Computed values

triclinic C14H10N4O4 in P-1, at 1.5 GPa | HSE06+D3 | volume: 9.5 Å³/atom; vs experimental value: C14H10N4O4 (P-1) at ambient pressure: volume = 10.53 Å³/atom (298 K, diffraction)
cubic Ag12In3Bi in Im-3m | GGA-PBEsol | volume: 18.2 Å³/atom
Cu4ZnGe in P-1 | GGA-PBEsol (remark: doubtful: it relaxed to a cell whose proportions differ from the given one's by over 8%) | volume: 12.5 Å³/atom
tetragonal potassium monouranate (K2UO4) in I4/mmm | SevenNet-0 (machine-learned potential) | volume: 18.2 Å³/atom; vs experimental value: volume = 17.62 Å³/atom (diffraction)
cubic Ir3Cd7 in Im-3m, (111) plane strained biaxially by -1.5% | CHGNet 0.3.0 (machine-learned potential) | volume: 20.7 Å³/atom
Sn5C4O in R-3m | SOGGA | volume: 13.6 Å³/atom
fluorite-type plumbic oxide, at 1.5 GPa | PET-OMAD-S (machine-learned potential) | volume: 12.6 Å³/atom; vs experimental value: PbO2 (P42/mnm) at ambient pressure: volume = 13.87 Å³/atom (diffraction)
trigonal ordered In0.25Ga0.75P in P3m1 | PBEsol+D3(BJ) | volume: 21.2 Å³/atom